Simulation summary

When Cs₂SSb₂SeTe₂ (P1) is calculated with AM05, the average electron effective mass is 0.68 m_0.

When GeSb₂Sc₂Te₇ (P3̄m1) (+1% biaxial strain in the (0001) plane) is calculated with r2SCAN+rVV10, the lowest ω_opt(Γ) (< 0 if imaginary) is 14.02 cm^-1.

When CaSe₂ (C2/c) is calculated with r2SCAN+D3(BJ)-ATM (remark: doubtful), the average high-frequency dielectric constant is 12.71 and the long-wavelength index of refraction (isotropic average) is 3.566.

We ran DFT-r2SCAN on HfTi3Si2C6 (P3m1) (-0.75% biaxial strain in the (0001) plane) and found that its lowest ω_opt(Γ) (< 0 if imaginary) is 31.50 cm^-1.

When IrPdCuGa (F-43m) is calculated with optPBE-vdW (remark: without LO-TO splitting), the ω_max(Γ) is 199 cm^-1.

We ran DFT-r2SCAN on K2PtF4 (P4/mmm) (remark: doubtful) and found that its average electron effective mass is 2.18 m_0.

Experimentally, GeP (C2/m) has a volume of 20.75 Å³/atom (90 K, diffraction). We ran SevenNet-0 (machine-learned potential) on tetragonal germanium phosphide and found that its volume per atom is 18.9 Å^3/atom.

When O₆ScSn₂Ta (Amm2) is calculated with DFT-PBEsol, the direction-averaged hole mass m_h (harmonic mean) is 0.548 m_0, the Voigt–Reuss–Hill shear modulus is 42.25 GPa, the E_Hill is 112.5 GPa, the Poisson's ratio from the Hill-averaged bulk and shear moduli is 0.332 and the longitudinal acoustic velocity (polycrystalline average) is 4.953 km/s.

We ran DFT-HSE06 on PtRu (P4/mmm) (+2.25% shear strain between [100] and [001]) and found that its DOS within ~0.2 eV of E_F is 1.041 states/eV per atom, its mean magnitude of the group velocity on the Fermi surface is 5.993 10⁵ m/s, its strain energy per atom is 4.881 meV per atom and its σ_shear is 4.959 GPa.

When MgZn₂Zr (Fm3̄m) is calculated with vdW-DF-cx, the DOS within ~0.2 eV of E_F is 0.323 states/eV per atom and the mean magnitude of the group velocity on the Fermi surface is 5.424 10⁵ m/s.

When O₄SiSn (Cmmm) is calculated with DFT-r2SCAN, the volume per atom is 9.9 Å^3/atom.

When Co4CuAgAl2 (Cmmm) (+4.5% biaxial strain in the (001) plane, other dimensions held) is calculated with PBEsol+DMFT, the largest local d moment surviving at long times in the paramagnet is 1.150 μB, the largest instantaneous d-electron local moment is 1.674 μB and the quasiparticle mass renormalisation is 4.060.

When P₅Ta₃ (Cmcm) (+1.5% biaxial strain in the (010) plane) is calculated with DFT-PBEsol (remark: doubtful: this method may have relaxed the cell to another structure than the given one), the DOS within ~0.4 eV of E_F is 0.428 states/eV per atom, the strain energy per atom is 4.855 meV per atom and the half-trace of the in-plane stress tensor (compression negative) is 2.919 GPa.

When Mg2ZrCu (P4/mmm) is calculated with SevenNet-0 (machine-learned potential) (remark: doubtful: it relaxed to a cell whose proportions differ from the given one's by over 8%), the volume per atom is 18.2 Å^3/atom.

We ran DFT-PBEsol on CaO2 (Pna21) (-2% biaxial strain in the (001) plane) (remark: without LO-TO splitting) and found that its ω_max(Γ) is 886 cm^-1.

We ran M06-SX on CSi₃ (P4̄m2) (+0.8% biaxial strain in the (001) plane) and found that its calculated E_gap is 0.00 eV.